Computed values

We ran r2SCAN+rVV10 on monoclinic Sr2DyMoO6 in P2_1/c (remark: 4f moments left out; the magnetic order is undecided) and found that its net magnetization is 0.1 μB per atom.
When triclinic Al23B50 in P-1 is calculated with r²SCAN, the net magnetization is 0.0 μB per atom.
When tetragonal Ga4GeSb2Te in I-4 (temperature: 300) is calculated with r2SCAN+rVV10, the highest principal lattice thermal conductivity (LTC) at 300 K from an r2SCAN phonon BTE calculation is 14.03 W/mK, the κ_L (avg., isotopically pure, 300 K, r2SCAN-BTE) is 13.63 W/mK, the fractional four-phonon contribution to the inverse lifetime of heat-carrying phonons at 300 K from Boltzmann transport theory at the r2SCAN level is 10.6 %, the phonon mean free path at 50% cumulative lattice thermal conductivity at 300 K (BTE, r2SCAN) is 125.2 nm, the lattice thermal conductivity along the a axis at 300 K from the Boltzmann transport equation with r2SCAN is 14.03 W/mK and the r2SCAN lattice thermal conductivity κ_L in the b direction at 300 K from the phonon Boltzmann equation is 14.03 W/mK.
We ran HSE on tetragonal Cu2BeSiTe4 in I-42m and found that its n-type Fermi surface complexity factor N_v*K* from HSE06 is 1.9, its HSE06 electron effective mass along the lightest direction is 0.24 m_e, its largest principal electron effective mass (HSE06) is 0.43 m_e, its smallest HSE06 direct gap between the first and second conduction bands near the band edge is 1.44 eV, its assured electron Fermi-surface complexity factor N_v*K* at the HSE06 level is 1.9 and its assured conduction-band density of states effective mass at the HSE06 level is 0.44 m_e.
We ran r²SCAN on the orthorhombic La4SnTe3 (010) surface in Cmmm and found that its surface energy σ is 0.5 J m-2.
When rhombohedral MgHgO2 in R-3m is calculated with HSE, the calculated direct band gap is 3.76 eV, the crystallographic density D_x is 7.95 g/cm3 and the ΔE vs. competing phases is 16 meV per atom.
We ran r²SCAN on rhombohedral Mg5Ta3N8 in R-3m and found that its rms group velocity of electrons at the Fermi energy is 5.31 10⁵ m/s, its plasma frequency ω_p along a is 3.59 eV, its ħω_p,b is 3.59 eV and its plasma energy along the c direction is 2.69 eV.
When CaB2C6 in Amm2 is calculated with r2SCAN+rVV10, the atomic volume is 11 Å^3/atom.
When monoclinic CuTaO3 in C2/m is calculated with r2SCANh, the atomic volume is 14 Å^3/atom.
When orthorhombic NaTmGeO4 in Pnma is calculated with r²SCAN (remark: 4f moments left out), the net magnetization is 0.0 μB per atom.
We ran r²SCAN on orthorhombic TmVO3 in Pnma and found that its atomic volume is 11 Å^3/atom.
When tetragonal RbCu4Se3 in P4/mmm is calculated with GGA-PBEsol, the crystallographic density D_x is 6.18 g/cm3, the ΔE vs. competing phases is 19 meV per atom and the DOS at the Fermi level is 0.36 per eV per atom.
When grumiplucite (Bi2HgS4) is calculated with r2SCAN+rVV10, the atomic volume is 25 Å^3/atom. In the lab, Bi2HgS4 (C2/m) shows a volume of 25.32 Å³/atom (diffraction).
We ran r2SCAN+U on tetragonal FePtO4 in I4_1md and found that its net magnetization is 0.2 μB per atom.
When trigonal LiBiSnTe3 in P3m1 is calculated with r2SCAN+rVV10, the rigidity modulus is 20 GPa and the Young's modulus of elasticity is 50 GPa.
We ran r2SCANh on stillwellite-type PbBPO5 and found that its E_form is -2.3 eV/atom.
We ran r²SCAN on orthorhombic Y2Co3Ge5 in Ibam and found that its E_form is -0.5 eV/atom.
When hexagonal YTa7O19 in P-6c2 is calculated with r2SCAN with independent particles and HSE06's gap, where absorption reaches 1 per μm, the photon energy at which the absorption coefficient reaches 1 μm⁻¹ is 4.95 eV.
We ran r2SCAN with the coupling to phonons on orthorhombic Y5In2O2 in Imma and found that its Sommerfeld constant from r2SCAN with any spin-orbit coupling correction included is 12.27 mJ/(mol K²).
We ran r²SCAN on monoclinic La4Pd5Cu2 in P2/m and found that its calculated band gap is 0.0 eV.
We ran HSE on zinc-blende BP in F-43m and found that its calculated direct band gap is 4.35 eV. Measurements on BP (F-43m) find a smallest direct gap of 4.25 eV (film, photo- and electroreflectance).
We ran r²SCAN on the rhombohedral Ta6C3N (2-1-16) surface in R3 and found that its surface energy σ is 3.0 J m-2.
We ran r2SCAN+rVV10 on orthorhombic BiRhTe in Pca2_1 and found that its crystallographic density D_x is 10.45 g/cm3, its ΔE vs. competing phases is 6 meV per atom and its cohesive energy is 4.06 eV/atom. When BiRhTe (pyrite type) is measured, the density is 10.61 g/cm³ (298 K, X-ray density).
We ran strained cells' levels (r2SCAN, without spin-orbit coupling) on cubic Ca6Sn2NF in Fm-3m and found that its CBM deformation potential E_def is 2.4 eV.